First-principles data

Calculations on the indium copper oxide InCu₃O₂ (R3̄m, #166) with MACE-MPA-0 (machine-learned potential) yield a lowest optical phonon at the zone centre (negative if imaginary) of 37.46 cm⁻¹.
Calculations on In2Ga3AlAs6 (Cm) with DFT (PBEsol) yield a mean distance from As to its 4 nearest neighbours of 2.516 Å.
Calculations on a neutral gallium-on-aluminum antisite (site 2 of 4) in aluminum gallium nitride Al₄GaN₅ (R3m, #160) (40 atoms per supercell, pure elements as reference) with PBE+D3(BJ) (remark: doubtful: it includes the strain energy of another functional's geometry) yield a defect formation energy of 1.9 eV.
In experiments on bulk HgTe (F-43m), the band gap is 0 eV (a semimetal, at an unstated temperature). With HSE03, we obtain for the (10-10) surface of wurtzite HgTe (P63mc) (16.0 Å film) a calculated smallest direct gap of 0.624 eV.
Calculations on nitrogen incorporated on the carbon sublattice (site 2 of 2) in Si₂CGe (P3m1, #156) (1 out of 8) with GFN1-xTB (tight binding) yield a density of states within about 0.4 eV of the Fermi level of 0.124 states/eV per atom.
With DFT (PBEsol), we obtain for the lithium calcium gallium arsenide LiCaGaAs₂ (P3m1, #156) a lattice constant a of 4.173 Å, a lattice constant c of 6.968 Å, a density of 4.213 g/cm³, a mean distance to the nearest neighbour of 2.574 Å and a shortest distance between two atoms of 2.430 Å.
With DFT (PBEsol), we obtain for Hf₂N₂Se (P3̄m1, #164) a volume of 15 Å³ per atom.
With DFT (PBEsol), we obtain for a neutral germanium-on-silicon antisite (site 2 of 3) in GeSi₇ (R3, #146) (Si-rich environment, 32 atoms per supercell) a defect formation energy of -1.0 eV.
Calculations on Ge5Si3 (Pmm2) with DFT (r2SCAN) yield a lattice constant a of 3.942 Å, a lattice constant b of 7.882 Å and a lattice constant c of 5.575 Å.
Calculations on the (112̄0) facet of GeSi₃ (P3m1, #156) (9.6 Å slab, dangling bonds saturated with H) with DFT (PBE) yield an ionization potential of 4.6 eV.
With PET-OMat-S (machine-learned potential), we obtain for Al₃As₂Sb (I4̄m2, #119) a bulk modulus of 60 GPa.
Calculations on intermetallic MoAu₅ (P3̄m1, #164) with EAM (force field) yield an elastic Debye temperature of 158.3 K.
When TiO2 (brookite, Pbca) is measured, the mean surface energy is 1 J/m² (calorimetry). With DFT (PBE), we obtain for the (0 1 0) facet of brookite (TiO₂) (9.3 Å thick film) a surface energy of 0.8 J/m².
When MgTe (P63mc) is measured, the volume is 33.00 Å³/atom (diffraction). With PET-OMat-S (machine-learned potential), we obtain for zincblende MgTe a volume of 35 Å³ per atom.
With DFT (PBE), we obtain for a neutral H interstitial in MnGa2Se4 (I-42m) (28-atom cell) a net spin moment of the cell of 1 μB and a largest spin moment on one atom of 4.077 μB.
Calculations on the (11-20) surface of O3-NaCoO2 (R-3m) (7.2 Å film) with DFT (r2SCAN) yield a mean distance to the nearest neighbour of 1.972 Å, a distance between the film's outermost nuclei of 6.383 Å and a shortest distance between two atoms of 1.822 Å.